HSE06 predicts that tetragonal Ti2MnPt2CuIn2 (P-4m2) has a net moment of 0.5 μB/atom.
HSE06+D3(BJ) gives C10H16N2O2 (P-1) a theoretical band gap of 4.2 eV.
PBEsol predicts that rhombohedral TcCuF6 (R-3) (on the lattice of TcAgF6) (remark: doubtful: the average over energy may be far from the value at the Fermi level itself, and can even change the other way) has a density of states within about 0.2 eV of the Fermi level of 1.846 states/eV per atom.
PBEsol gives monoclinic NiTlSe (C2/m) a density of states within about 0.2 eV of the Fermi level of 0.316 states/eV per atom.
rVV10 gives C2H10N2O5 (P21212) a volume of 8 Å³/atom. When it is measured, the volume is 8.27 Å³/atom (diffraction).
GFN1-xTB (tight binding) gives trigonal In4GaBN6 (P3) a volume of 14 Å³/atom.
r²SCAN predicts that orthorhombic HfRhGe (Pnma) has a volume of 16 Å³/atom.
PBEsol gives rhombohedral AuTaF6 (R-3) (remark: doubtful: it relaxed to a cell whose proportions differ from the given one's by over 8%) an energy of formation of -2.4 eV/atom.